Computed values

Calculations on Pr$_{3}$Au$_{6}$Sn$_{5}$ in Pmmn with r2SCAN meta-GGA yield a formation energy of -0.66 eV per atom.
With r²SCAN+rVV10, we obtain for KBrCl$_{2}$ in Pnma a formation energy of -1.27 eV per atom.
Calculations on Pt6Pb2P in I4/mmm with r2SCAN meta-GGA yield a formation energy of -0.24 eV per atom.
Calculations on BaBiO$_{2}$I in Cmcm with r2SCAN meta-GGA yield a formation energy of -2.02 eV per atom.
Calculations on SrCa$_{2}$Ti$_{2}$O$_{7}$ in I4/mmm with r2SCAN meta-GGA yield a formation energy of -3.39 eV per atom.
Calculations on Ac$_{3}$InN in Pm$\bar{3}$m with r²SCAN+rVV10 yield a formation energy of -0.89 eV per atom.
With r2SCAN meta-GGA, we obtain for NbSiSb in P4/nmm a formation energy of -0.46 eV per atom.
Calculations on Er$_{4}$Cu(PO$_{3}$)(C$_{2}$O$_{4}$)$_{2}$(HPO$_{3}$)$_{3}$·8H$_{2}$O in P1 with r2SCAN meta-GGA yield a formation energy of -1.78 eV per atom.
Calculations on CO$_{2}$ in Pa$\bar{3}$ with r2SCAN meta-GGA yield a formation energy of -1.36 eV per atom.
Calculations on Ti$_{3}$As$_{2}$S$_{6}$ in R$\bar{3}$m with r²SCAN+rVV10 yield a formation energy of -1.23 eV per atom.
With r²SCAN+rVV10, we obtain for LuPdTe in F-43m a formation energy of -0.89 eV per atom.
Calculations on Mg2FeH6 in Fm-3m with r2SCAN meta-GGA yield a formation energy of -0.32 eV per atom. As measured, Mg2FeH6 (Fm-3m) has a formation enthalpy of -232 kJ/mol, or -0.267 eV per atom (from the van 't Hoff equation).